Calculated properties

crystal & space group & system & functional & remark & result & measured \\
\hline
WZrS$_{3}$Se & P3m1, #156 & on the lattice of WMoS3Se & PBE+D3(BJ) & doubtful & density of states within about 0.2 eV of the Fermi energy 0.225 states/eV per atom & - \\
tungsten vanadium nitride W$_{2}$VN$_{3}$ & Immm, #71 & - & revPBE & not the ground state; doubtful: it includes the strain energy of another functional's geometry & ΔH$_{f}$ -0.23 eV/atom & - \\
open-framework Si (Si24) & - & -2.4% uniaxial strain along [010] & SCC-DFTB (tight binding) & - & calculated E$_{g}$ (direct) 1.775 eV & unstrained Si (Cmcm): smallest direct gap 1.51 eV (single crystal, optical absorption) \\
lanthanum gallium oxide LaGaO$_{3}$ & C2/m, #12 & - & DFT (PBEsol) & - & average distance from the La site to its 7 nearest neighbors 2.447 Å & - \\
1T-SnSe$_{2}$ & P$\bar{3}$m1, #164 & +2.25% uniaxial strain along [11-20] & PBE+D3(BJ) & - & a-axis length 3.850 Å; c-axis lattice parameter 5.941 Å; ρ$_{calc}$ 5.944 g cm⁻³; average nearest-neighbour interatomic distance 2.722 Å; minimum distance from Sn to its nearest neighbors 2.722 Å; longest center-to-vertex distance in the Sn coordination polyhedron 2.751 Å & unstrained SnSe2 (CdI2 type (C6), P-3m1): a = 3.811 Å; unstrained SnSe2 (trigonal, P-3m1): density 6.01 g/cm³ \\
Ge$_{2}$CO$_{6}$ & C222, #21 & - & DFT (PBE) & doubtful & orientationally averaged effective hole mass (harmonic average) 3.432 m0 & - \\
CaRuO3 & Pm-3m & on the lattice of CaSnO3 & DFT (PBE) & - & net magnetic moment μ 0.45 Bohr magnetons per atom & - \\
TiTaS$_{2}$Te$_{2}$ & - & two-dimensional structure, -1% biaxial strain in its plane & DFT (PBE) & - & density of states within about 0.2 eV of the Fermi energy 0.590 states/eV per atom & - \\
MoSeS & P$\bar{3}$m1, #164 & -1% uniaxial strain along [11-20] & GFN1-xTB (tight binding) & doubtful: it relaxed to a cell whose proportions differ from the given one's by over 8% & volume per atom 18.9 Å³ per atom & - \\
NaGaF4 & R-3m & - & GW (G0W0@PBE) & - & calculated E$_{g}$ (direct) 8.806 eV & - \\
vanadium manganese gallium nitride V$_{3}$Mn$_{3}$Ga$_{2}$N$_{2}$ & P$\bar{4}$m2, #115 & - & MACE-MPA-0 (machine-learned potential) & - & volume per atom 12.0 Å³ per atom & - \\
SnCO4 & I-4 & +1.2% biaxial strain in the (001) plane & PBE0@PBE & - & calculated E$_{g}$ (direct) 5.589 eV & - \\
HfCSi$_{4}$N$_{8}$ & Pm, #6 & - & DFT (PBEsol) & - & ΔH$_{f}$ -0.72 eV/atom & - \\
In3GaSbAs3 & Pmm2 & - & r2SCAN meta-GGA & - & ΔH$_{f}$ -0.34 eV/atom & - \\
tin titanium tantalum oxide Sn$_{2}$TiTaO$_{6}$ & Pmm2, #25 & +2% biaxial strain in the (001) plane & rSCAN & - & density of states within about 0.2 eV of the Fermi energy 0.354 states/eV per atom & - \\
VOCl & Pmmn & +2.25% biaxial strain in the (001) plane, other dimensions held & r2SCAN+D3(BJ) & - & lowest optical phonon frequency at Γ (imaginary shown as negative) -396.4 cm^-1 & - \\
HfWTi2O8 & Cm & - & MACE-MPA-0 (machine-learned potential) & - & B$_{0}$ 145 GPa & - \\
InGaAl2N4 & P3m1 & - & MACE-MPA-0 (machine-learned potential) & - & lowest optical phonon frequency at Γ (imaginary shown as negative) 82.72 cm^-1 & - \\
CdSiCTe & P3m1, #156 & - & MACE-MPA-0 (machine-learned potential) & - & lowest optical phonon frequency at Γ (imaginary shown as negative) 50.14 cm^-1 & - \\
AlB3N2P2 & P3m1 & - & DFT-LDA & - & density of states within about 0.2 eV of the Fermi energy 0.163 states/eV per atom & - \\
Ti-Ir-Al compound TiIrAl$_{2}$ & I4/mmm, #139 & - & DFT (PBE) & - & volume per atom 14.8 Å³ per atom & - \\
indium gallium phosphide In$_{3}$GaP$_{4}$ & P$\bar{4}$3m, #215 & +2.4% biaxial strain in the (111) plane, other dimensions held & HSE06@PBE & - & calculated E$_{g}$ (direct) 0.905 eV & In0.75Ga0.25P (P63mc): band gap 1.6 eV (nanostructure, 10 K, photoluminescence assigned to band-to-band emission) \\
YCuOS & Pmm2, #25 & at 20 GPa & DFT (PBE) & - & volume per atom 14.8 Å³ per atom & - \\
GeSi$_{5}$N$_{8}$ & Pm, #6 & +6.75% shear strain between [010] and [001] & PET-OMat-S+D3(BJ) (machine-learned potential) & - & E$_{strained}$ − E$_{unstrained}$ 13.93 meV atom⁻¹; shear component of the stress tensor 6.280 GPa & - \\
Au3Hg2 & C2/m & - & DFT (PBEsol) & - & density of states within about 0.2 eV of the Fermi energy 0.275 states/eV per atom & - \\
cubic perovskite CaSnO3 & Pm-3m & on the lattice of PbSnO3 & r2SCAN0 & - & calculated E$_{g}$ 4.26 eV & unstrained CaSnO3 (orthorhombic perovskite): band gap 4.4 eV \\
Ba$_{2}$PbGeO$_{6}$ & P4/mmm, #123 & - & r2SCAN+rVV10 & doubtful: it includes the strain energy of another functional's geometry & ΔH$_{f}$ -2.24 eV/atom & - \\
MgTiO3 & P4mm & at 5 GPa & PBE+U & doubtful & orientationally averaged effective hole mass (harmonic average) 1.624 m0 & - \\
tantalum palladium silicide Ta$_{3}$PdSi$_{4}$ & Pm, #6 & - & DFT (PBEsol) & - & ΔH$_{f}$ -0.37 eV/atom & - \\
Ni$_{4}$GeSi$_{3}$ & R3, #146 & - & MACE-MPA-0 (machine-learned potential) & without LO-TO splitting & highest-frequency Γ mode without LO–TO splitting 351 cm^-1 & - \\
Ga$_{4}$TeSe$_{3}$ & P3m1, #156 & +1.6% biaxial strain in the (0001) plane & PET-OMat-S+D3(BJ) (machine-learned potential) & - & E$_{strained}$ − E$_{unstrained}$ 3.952 meV atom⁻¹; average in-plane stress (σ$_{xx}$ + σ$_{yy}$)/2 (tensile > 0) 1.505 GPa & - \\
CsTlBr3 & Pm-3m & - & DFT-LDA & - & density of states within about 0.2 eV of the Fermi energy 0.247 states/eV per atom & - \\